First-principles data

rev-vdW-DF2 run on famatinite-type Cu₃SbSe₄ finished: C33 = 76.9 GPa, C44 = 26.6 GPa, C66 = 24.2 GPa
B3LYP run on tetragonal TbPO₄ finished: C33 = 366 GPa, C44 = 71.3 GPa, C66 = 18.3 GPa
DFT-r2SCAN run on rutile GeO₂ in P4₂/mnm finished: C33 = 586 GPa, C44 = 158 GPa, C66 = 262 GPa; vs experiment: C33 599.4 GPa (single crystal, ultrasonics), C44 161.5 GPa (rutile structure, 298 K), C66 258.4 GPa (rutile structure, 298 K)
r²SCANh run on Cs₂AgBiCl₆ double perovskite finished: C33 = 45.9 GPa, C44 = 8.8 GPa, C66 = 8.8 GPa; vs experiment: C44 8.6 GPa (give or take 1, at 293 K, by Brillouin light scattering, on a single crystal)
HSE06+D3 run on B2 MgAg finished: C33 = 100 GPa, C44 = 64.2 GPa, C66 = 64.2 GPa; vs experiment: C44 49.4 GPa (beta', single crystal, 200 K)
RPBE run on B20 CoSi in P213 finished: C33 = 348 GPa, C44 = 116 GPa, C66 = 116 GPa; vs experiment: C44 115.9 GPa (single crystal, 300 K)
r²SCAN+D4 run on FeOCl in Pmmn finished: C33 = 29.7 GPa, C44 = 11.4 GPa, C66 = 56.1 GPa
optB86b-vdW run on skutterudite IrAs₃ finished: C33 = 262 GPa, C44 = 81.2 GPa, C66 = 81.2 GPa
revPBE run on olivine-type BeAl₂O₄ finished: C33 = 467 GPa, C44 = 130 GPa, C66 = 123 GPa
BLYP run on KI in Fm-3m finished: C33 = 19.6 GPa, C44 = 4.1 GPa, C66 = 4.1 GPa; vs experiment: C44 3.7 GPa (rocksalt)
revPBE run on zinc-blende GaSb in F-43m finished: C33 = 68.4 GPa, C44 = 35.6 GPa, C66 = 35.6 GPa; vs experiment: C44 43.3 GPa (single crystal, 298 K, adiabatic)
r²SCAN+D4 run on hexagonal close-packed Os finished: C33 = 902 GPa, C44 = 278 GPa, C66 = 278 GPa; vs experiment: C33 819.9 GPa (single crystal, 300 K), C44 259.2 GPa (single crystal, 300 K), C66 268 GPa (single crystal)
DFT-PBEsol run on Y₃Ga₅O₁₂ garnet finished: C33 = 274 GPa, C44 = 88.2 GPa, C66 = 88.2 GPa; vs experiment: C44 95.52 GPa (garnet, single crystal)
PBE0 run on RhSb3 in Im-3 finished: C33 = 213 GPa, C44 = 60.1 GPa, C66 = 60.1 GPa
r²SCAN+D3 run on fluorite CdF2 in Fm-3m finished: C33 = 194 GPa, C44 = 24.9 GPa, C66 = 24.9 GPa; vs experiment: C44 21.8 GPa (cubic)
BEEF-vdW run on NaClO₃ in P2₁3 finished: C33 = 48.4 GPa, C44 = 12.2 GPa, C66 = 12.2 GPa; vs experiment: C44 11.6 GPa (cubic, single crystal, 298 K)
revPBE+D3 run on pyrite-type NiS₂ in Pa-3 (remark: D3 may have made this false) finished: C33 = 190 GPa, C44 = 62.0 GPa, C66 = 62.0 GPa
rev-vdW-DF2 run on rock-salt LiBr in Fm-3m finished: C33 = 49.5 GPa, C44 = 20.3 GPa, C66 = 20.3 GPa; vs experiment: C44 19.1 GPa (single crystal, 298 K)
PBE0 run on LiH in Fm-3m finished: C33 = 87.0 GPa, C44 = 51.1 GPa, C66 = 51.1 GPa; vs experiment: C44 47.2 GPa (0 K, adiabatic, 7Li isotope)
RPBE run on orthorhombic GdFeO₃ finished: C33 = 246 GPa, C44 = 70.0 GPa, C66 = 92.8 GPa
HSEsol run on Mn₂SiO₄ in Pnma finished: C33 = 265 GPa, C44 = 53.9 GPa, C66 = 43.0 GPa
optB88-vdW run on alpha-AlO(OH) finished: C33 = 258 GPa, C44 = 93.8 GPa, C66 = 124 GPa
DFT (LDA) run on pyrite CoS₂ finished: C33 = 352 GPa, C44 = 85.0 GPa, C66 = 85.0 GPa
rVV10 run on α-Mg finished: C33 = 67.8 GPa, C44 = 17.6 GPa, C66 = 16.5 GPa; vs experiment: C33 61.7 GPa (hcp, single crystal, 298 K), C44 16.5 GPa (single crystal), C66 17 GPa (single crystal)